Calculated properties

crystal  symmetry  system  experimental value  functional  cell volume per atom [Å3/atom]
CdBiAsO5  P-1  +1.5% biaxial strain in the (001) plane  -  r²SCAN  14.9
Ba4Hf3O10  I4/mmm  -  -  MACE-MPA-0 (machine-learned potential)  15.8
Ba2Pb4HfO8  I4/mmm  at 3 GPa  -  SevenNet-l3i5 (machine-learned potential)  18.9
2H-LiTaS2  -  -  -  WC  15.4
Zr2TaNbGe2  Immm  -2.4% biaxial strain in the (001) plane  -  PET-OMAD-S (machine-learned potential)  17.6
CdZn2SeTe2  P3m1  -0.75% uniaxial strain along [11-20]  -  MACE-MPA-0 (machine-learned potential)  30.0
Sr2Ca2Sb2S  I4/mmm  -  -  HSE06  33.0
BaPbSn2O6  R32  -  -  PBEsol  13.8
VRh2Ga  I4/mmm  -  -  r²SCAN  13.6
LaGaN2  P3121  -  -  MACE-MPA-0 (machine-learned potential)  15.5
Ni2B  I4/mcm  -0.5% uniaxial strain along [001]  unstrained Ni2B (I4/mcm): volume = 8.82 Å³/atom (diffraction)  PBEsol  8.5
Ti2Co3NiSiGe3  P1  +1% uniaxial strain along [100]  -  PBEsol  13.4